Benchmark for Rb2VO(P2O7) (P212121)

Volume. Calculations give 16.09 Å³/atom with r2SCAN+U. In the lab it is 16.04 Å³/atom (diffraction).